formula, space group, case, functional, remark, result, measured
PtS2 (platinum disulfide), "P-3m1, trigonal", "free-standing 2D crystal, 1-layer-thick film", MS2, -, computed electronic band gap 2.11 eV, "PtS2 (1T layered, P-3m1): band gap = 1.03 eV (few layers, film, 3.8 nm, 77 K, STS)"
MnP-type palladium monosilicide, -, -, optB88-vdW, -, V/N 15.4 Å³/atom, volume = 14.65 Å³/atom (diffraction)
Y2Sc5N7, R-3m, -, PET-OMat-S (machine-learned potential), -, Voigt–Reuss–Hill shear modulus 135.8 GPa; modulus of elasticity (Hill average) 325.2 GPa; C11 359.9 GPa; C12 93.24 GPa; C13 81.69 GPa; C33 377.8 GPa, -
gamma-InSe, R3m, "sheet, 2 layers", HSE06@PBE, -, electron affinity (EA) 4.38 eV, "InSe (layered, R3m): electron affinity = 4.45 eV (few layers)"
beta-gallium oxide, "C2/m, monoclinic", "point defect N(O) (site 3 of 3), 1 in every 18 substituted", r2SCAN+D3(BJ), -, total spin moment per cell 1 μB; maximum local spin moment 0.638 μB, -
NiS2, Pnma, "(001) surface, 11.1 Å film", WC, -, electronic density of states near the Fermi level (within about 0.2 eV) 0.664 states/eV per atom, -
zincblende scandium nitride, -, "(110) face, film thickness 6.8 Å", r2SCAN+rVV10, -, electron affinity (EA) 1.97 eV, -
Bi2Te2Se, "R-3m, rhombohedral", "free-standing 2D crystal, N = 2 layers", PBE+D3(BJ), -, computed Eg^dir 0.547 eV, "bulk Bi2Te2Se (R-3m): band gap = 0.29 eV (maximum of Bi2Te3-Bi2Se3 alloy series, near this composition)"
B2 cobalt aluminide, "Pm-3m, cubic", "(110) face, film thickness 8.0 Å", PBE, -, E_vac − EF 4.85 eV, -
MgCd2O3, "P-3m1, trigonal", "neutral point defect V(Cd), relative to the pure elements, supercell of 24 atoms", PBE, -, formation energy 3.89 eV, -
In2GaAlSb3As, Cm, -, PBE, -, formation enthalpy -0.14 eV atom⁻¹, -
ZrRuSi, "P-62m, hexagonal", -, LDA, -, computed electronic band gap 0.00 eV, "band gap = 0 eV (Fe2P type, a metal, no gap)"
Hf2ZrSnSe8, -, free-standing 2D crystal, PBEsol, -, E_vac − EF 5.66 eV, -
Sb2S3 (antimony trisulfide), -, "point defect Cd(Sb) (5-fold site) in a sheet, 12.5% Cd substitution", HSE06+D3(BJ), "doubtful: the moment doesn't fit the electron count, so bands are partly filled on this k-mesh", computed max. energy gap near EF 1.427 eV; computed energy of the lowest unoccupied state relative to the highest occupied state 0.000 eV; total spin moment per cell 0.500 μB; maximum local spin moment 0.101 μB, -
ZrTiSe2Te2, Pm, "sheet, 3 layers", PBE+D3(BJ), -, energy of cleavage 0.55 J/m2, -
epsilon-GaTe, P-6m2, "sheet, 3 layers", rev-vdW-DF2, -, electron affinity (EA) 4.32 eV, -